Calculated properties

W3NbRh2 in Fmm2 / r²SCAN / density: 14.70 g/cm³ / mean distance to the nearest neighbour: 2.586 Å / lattice constant a: 5.064 Å / lattice constant b: 8.685 Å / lattice constant c: 8.736 Å / mean distance from the Nb site to its 5 nearest neighbours: 2.654 Å
ordered PbSe0.5Te0.5 in Pmm2 / PET-MAD-S 1.6 (machine-learned potential) (remark: without LO-TO splitting) / highest zone-center phonon: 86 cm⁻¹
Na4ZnSb2 in R-3m / HSE / theoretical band gap: 1.32 eV
SnGe3Si6 in R3m / GFN1-xTB (tight binding) / shear modulus (Hill average): 30.62 GPa / Young's modulus (Hill average): 80.74 GPa / elastic constant C11: 112.6 GPa / elastic constant C12: 59.27 GPa / elastic constant C13: 45.45 GPa / elastic constant C33: 143.1 GPa
ZnCdCu4O6 in Pmm2 / rMS-RPBEl / density of states within about 0.4 eV of the Fermi level: 0.324 states/eV per atom
Cd2SrO3 in P-3m1 / r²SCAN / density: 6.952 g/cm³ / mean distance to the nearest neighbour: 2.414 Å / lattice constant a: 3.473 Å / lattice constant c: 8.242 Å / mean distance from the Cd site to its 6 nearest neighbours: 2.399 Å
InGaZnO4 in R3m, -4.5% uniaxial strain along [11-20], other dimensions held / HSE / theoretical smallest direct gap: 3.131 eV / energy relative to the unstrained cell: 21.47 meV/atom / uniaxial stress, positive in tension: -13.59 GPa; vs observed: unstrained InGaZnO4 (R-3m): band gap = 3.5 eV (single crystal)
KLiO in F-43m / r²SCAN / electron effective mass: 0.47 electron masses
NiCuAl2 in R3m / revTPSS (remark: doubtful) / mean Fermi velocity: 5.974 10⁵ m/s
Pb3ZnSeTe3 in Pm, on the lattice of Hg3ZnSeTe3 / MACE-MPA-0 (machine-learned potential) (remark: without LO-TO splitting) / highest zone-center phonon: 183 cm⁻¹
YAlN2 in P3m1, +1.5% uniaxial strain along [1-100] / r²SCAN / energy relative to the unstrained cell: 1.280 meV/atom / uniaxial stress, positive in tension: 1.967 GPa
MgZnO2 in P-3m1, at 5 GPa / HSE / theoretical smallest direct gap: 3.887 eV; vs observed: MgZnO2 (alloy, P63mc): band gap = 4.5 eV (film)
BaSrLaNbO6 in Cm / GGA-PBEsol (remark: doubtful) / hole mass (harmonic mean over directions): 3.143 m_e
Nb2Cr3Mo in R-3m, +0.5% biaxial strain in the (0001) plane / PET-OMat-S (machine-learned potential) / energy relative to the unstrained cell: 0.652 meV/atom / mean in-plane stress, positive in tension: 1.390 GPa
Mg2CdZn2Se5 in R3m, +1.5% biaxial strain in the (0001) plane / r²SCAN / theoretical smallest direct gap: 1.708 eV
Cd4SSeTe2 in P-42m, +4.5% shear strain between [001] and [100] / HSE / mean distance to the nearest neighbour: 2.658 Å / shortest distance from Se to its first shell of neighbours: 2.686 Å / longest distance from Se to its first shell of neighbours: 2.691 Å
Ca2Rh3Li in R-3m / r²SCAN / formation energy: -0.37 eV per atom
ω-Ti, +1.5% uniaxial strain along [0001], other dimensions held / TASK / density of states within about 0.2 eV of the Fermi level: 0.729 states/eV per atom / mean Fermi velocity: 2.451 10⁵ m/s
HfAl5 in Cmmm, +2% uniaxial strain along [001], other dimensions held / r2SCAN-L / density of states within about 0.2 eV of the Fermi level: 0.549 states/eV per atom / energy relative to the unstrained cell: 2.306 meV/atom / uniaxial stress, positive in tension: 2.758 GPa
Ba4ZnAu in P4/mmm / r2SCAN+D4+SOC / volume: 42.4 Å³ per atom
TiPt2S3Se3 in P3m1 / rVV10 / elastic constant C33: 34.01 GPa / elastic constant C44: 16.95 GPa / Poisson's ratio (Hill average): 0.256
Ba2SrZn2 in P-3m1 / MACE-MPA-0 (machine-learned potential) / formation energy: -0.10 eV per atom
BaScSiF in P4/nmm / HSE / formation energy: -1.88 eV per atom
Ti3NbB4 in Cm / RPA@r2SCAN / energy of mixing from NbB and TiB in the Cmcm structure: -5.361 meV/atom